compound & space group & functional & remark & computed band-gap energy [eV] & lab value \\
\hline
tetragonal RaBaPbTeO$_{6}$ & #82 & HSE06 with spin-orbit coupling & - & 2.8 & - \\
monoclinic Fe$_{2}$SbO$_{6}$ & #4 & r2SCAN meta-GGA & - & 1.1 & - \\
orthorhombic La$_{2}$RhAu & #38 & r2SCAN meta-GGA & - & 0.0 & - \\
orthorhombic Y$_{3}$Au$_{7}$In$_{2}$ & #71 & r2SCAN meta-GGA & - & 0.0 & - \\
rhombohedral SrEuN & #160 & r2SCAN+rVV10 & - & 0.0 & - \\
triclinic RbAu$_{2}$IBr$_{6}$ & #1 & HSE06 hybrid DFT & - & 1.5 & - \\
RbPrTe4 & P4/nbm & HSE06 hybrid DFT & 4f levels left out & 0.8 & - \\
orthorhombic Na$_{3}$La$_{2}$(BO$_{3}$)$_{3}$ & #38 & r2SCAN meta-GGA & - & 4.4 & - \\
triclinic Hg$_{2}$GeF$_{6}$ & #2 & r2SCAN+rVV10 & - & 3.0 & - \\
ilmenite AgSbO$_{3}$ & - & r2SCANh & - & 1.6 & optical gap = 2.5 eV (at room temperature, by spectroscopic ellipsometry, on a pressed pellet) \\
monoclinic Na$_{2}$LiAlH$_{6}$ & #14 & r2SCAN meta-GGA & - & 3.6 & - \\
triclinic Li$_{4}$Cr$_{2}$TcO$_{7}$ & #1 & r2SCAN+rVV10 & - & 1.8 & - \\
KLi2P & Fm-3m & r2SCAN meta-GGA & - & 2.5 & - \\
cubic SbSeI & #216 & HSE06 hybrid DFT & - & 1.8 & SbSeI (Pnma): band gap = 1.71 eV \\
tetragonal EuBi$_{2}$O$_{4}$I & #123 & r2SCAN meta-GGA & - & 0.6 & - \\
orthorhombic CsOH & #36 & HSE06 hybrid DFT & - & 5.4 & - \\
cubic HfGeF$_{6}$ & #225 & r2SCAN0 & - & 7.3 & - \\
tetragonal HfNF & #129 & HSE06 hybrid DFT & - & 0.2 & - \\
cubic KMnF$_{3}$ & - & HSE06 hybrid DFT & - & 5.1 & - \\
tetragonal CsAuCl$_{3}$ perovskite & - & r2SCAN meta-GGA & - & 0.8 & - \\
cubic Cs$_{2}$O & #227 & HSE06 hybrid DFT & - & 2.2 & Cs2O (R-3m): band gap = 2.0 eV (approximate) \\
cubic LiBC & #216 & GGA-PBE & - & 1.9 & - \\
Cs2InGaH4 & P21/m & DD-r2SCANH with spin-orbit coupling & - & 1.4 & - \\
MgCu2-type SrAl$_{2}$ & #227 & GGA-PBE & - & 0.0 & - \\